Computed values

## HfTi3 (Imm2), (100) surface, 7.5 Å film
revPBE results
average DOS within approximately ±0.2 eV of the Fermi level: 1.073 states/eV per atom

## silver subfluoride (Ag2F) (P-3m1), (10-10) surface, 12.7 Å film
PBEsol results
average DOS within approximately ±0.2 eV of the Fermi level: 0.112 states/eV per atom

## Cu, (111) film, about 8 Å thick, with Pd for the outermost Cu
PBE results
average DOS within approximately ±0.2 eV of the Fermi level: 0.435 states/eV per atom

## TiNiGe₂ (#31)
optB88-vdW results
average DOS within approximately ±0.2 eV of the Fermi level: 0.417 states/eV per atom

## CoNi₂Si₆ (#71), (001) surface, d_slab = 22.6 Å
RPBE results
average DOS within approximately ±0.2 eV of the Fermi level: 0.165 states/eV per atom

## Au₂Cu (#164), (0001) surface, d_slab = 13.2 Å
LDA (VWN) results
remark: doubtful: the k-mesh, or the interpolation on it, may be too coarse
average DOS within approximately ±0.2 eV of the Fermi level: 0.290 states/eV per atom

## fcc Co
LDA results
average DOS within approximately ±0.2 eV of the Fermi level: 1.121 states/eV per atom
Fermi velocity averaged over the Fermi surface: 3.889 10⁵ m/s
spin polarization P close to the Fermi level: -73.54 %
largest local spin magnetic moment μ_spin: 1.660 μB
experiment: Co (cubic close-packed (fcc), nanocrystalline, Fm-3m): ordered moment = 1.8 μB (film, 21.6 nm, for Co, 300 K, SQUID magnetometry)

## rock-salt ZrN (Fm-3m), (110) surface, 8.1 Å film
PBEsol results
average DOS within approximately ±0.2 eV of the Fermi level: 0.531 states/eV per atom